| crystal | space group | system | experimental value | functional | result |
|---|---|---|---|---|---|
| MgHg2S3 | P-3m1 | - | - | PBEsol | volume 19.6 Å³ per atom |
| AuRhGeS4 | Imma | - | - | PBEsol | volume 18.3 Å³ per atom |
| orthorhombic ordered Hg0.8Zn0.2Se0.8Te0.2 | Imm2, #44 | -2% biaxial strain in the (001) plane | - | GAM | energy relative to the unstrained cell 3.298 meV/atom; mean in-plane stress, positive in tension -0.773 GPa |
| cubic MgTiIrGa | F-43m, #216 | - | - | PET-OMAD-S (machine-learned potential) | lowest optical phonon at the zone centre (negative if imaginary) 147.1 cm⁻¹ |
| L12 Fe3Pt | Pm-3m | +4.5% uniaxial strain along [110], other dimensions held | - | EAM (force field) | energy relative to the unstrained cell 16.60 meV/atom; uniaxial stress, positive in tension 9.463 GPa |
| triclinic Li2HgSiSSe3 | P1, #1 | P1 order with 67% unlike pairs | - | PBE0 | computed band gap 3.70 eV |
| Mo2CrTiN4 | P-3m1 | - | - | TM | volume 9.5 Å³ per atom |
| tetragonal YSF | - | - | density 4.79 g/cm³ (tetragonal PbFCl type, X-ray density), a = 3.77, c = 6.8 Å (α (PbFCl type), X-ray powder diffraction) | PBEsol | density 4.923 g/cm³; mean distance to the nearest neighbour 2.541 Å; lattice constant a 3.734 Å; lattice constant c 6.772 Å; mean distance from the Y site to its 4 nearest neighbours 2.420 Å |
| orthorhombic MoB4 | Immm, #71 | - | - | PBEsol | computed band gap 0.00 eV |
| trigonal SnReS4 | P3m1, #156 | - | - | optB86b-vdW | density of states within about 0.2 eV of the Fermi level 0.342 states/eV per atom |
| LiNaBi2S4 | P2/m | on the lattice of LiNaBi2Se4 | - | mTASK | computed band gap 2.59 eV |
| HfZrS3Se | Pm | - | - | HSE06+D3(BJ) | computed smallest direct gap 1.430 eV; hole mass (harmonic mean over directions) 0.559 m_e |
| trigonal Sn6SSe3Te2 | P3m1, #156 | - | - | r2SCAN | volume 28.9 Å³ per atom |
| triclinic RbAuS2O8 | P-1, #2 | - | - | HSE06 | computed band gap 3.56 eV |
| tetragonal MnNi5Fe2 | I4/mmm, #139 | - | - | rev-vdW-DF2+SOC | magnetic moment 1.40 μB per atom |
| tetragonal TiW | I41/amd, #141 | - | - | LDA | density of states within about 0.4 eV of the Fermi level 1.442 states/eV per atom |
| cubic W | Fd-3m, #227 | +0.75% biaxial strain in the (001) plane | - | r2SCAN | density of states within about 0.2 eV of the Fermi level 1.351 states/eV per atom; energy relative to the unstrained cell 0.700 meV/atom; mean in-plane stress, positive in tension 1.068 GPa |
| tetragonal NaCaIrH6 | P4/nmm, #129 | - | - | HSE06 | computed band gap 4.78 eV |
| triclinic InPS3Se | P1, #1 | - | - | r2SCAN | transverse speed of sound in a polycrystal 1.925 km/s; elastic Debye temperature 215.2 K |
| monoclinic LaY4AlO9 | Cm, #8 | - | - | r2SCAN | volume 13.8 Å³ per atom |
| L12 Fe3Ga | Pm-3m, #221 | +2% uniaxial strain along [110], other dimensions held | - | r2SCAN | mean distance to the nearest neighbour 2.575 Å; shortest distance from Fe to its first shell of neighbours 2.575 Å; longest distance from Fe to its first shell of neighbours 2.626 Å |
| tetragonal Ba2IrO4 | P4/mmm, #123 | - | - | vdW-DF-cx | magnetic moment 0.00 μB per atom |
| cubic Cs3VTe4 | I-43m, #217 | - | - | HSE06 | density 4.109 g/cm³; mean distance to the nearest neighbour 2.964 Å; lattice constant a 9.190 Å; mean distance from the Cs site to its 4 nearest neighbours 3.755 Å |
| Ag2NiRhAl2 | P4mm | at 5 GPa | - | PBEsol | density of states within about 0.4 eV of the Fermi level 0.582 states/eV per atom |
| monoclinic SnHg2STe2 | C2/m, #12 | on the lattice of SnPb2STe2 | - | r2SCAN | mean distance to the nearest neighbour 2.862 Å; mean distance from the Hg site to its 6 nearest neighbours 3.157 Å |
| rhombohedral CdCl2 | R-3m, #166 | - | - | rev-vdW-DF2 | bulk modulus 23 GPa |
| orthorhombic CuInS2 | Fdd2, #43 | I-4 order | CuInS2 (chalcopyrite, I-42d): band gap 1.55 eV (single crystal, optical absorption) | GW (G0W0 from HSE06) | computed band gap 0.99 eV |
| TlRhSe2 | R-3m | - | - | LDA | volume 21.8 Å³ per atom |
| trigonal ZnGa2S4 | P-3m1, #164 | at 8 GPa | - | r²SCAN+D3(BJ) | volume 17.8 Å³ per atom |
| Ca3PBrCl2 | P4/mmm | - | - | BLYP | computed band gap 1.81 eV |
| trigonal Zr2CuAsP | P3m1, #156 | at 2.5 GPa | - | r2SCAN | lattice constant a 3.830 Å; lattice constant c 13.37 Å; density 6.881 g/cm³; mean distance to the nearest neighbour 2.482 Å; shortest distance from Cu to its first shell of neighbours 2.212 Å; longest distance from Cu to its first shell of neighbours 2.217 Å |
| tetragonal HfGeSi2O8 | I-4m2, #119 | - | - | LAK | electron effective mass 0.42 electron masses |